Computed values

Crystal  Symmetry  System  measured  Theory  Average volume per atom [Å³ per atom]
2H-ScCuO2  P63/mmc  +2% uniaxial strain along [0001]  unstrained ScCuO2 (P63/mmc): volume = 12.77 Å³/atom (100 K, diffraction)  r²SCAN  12.8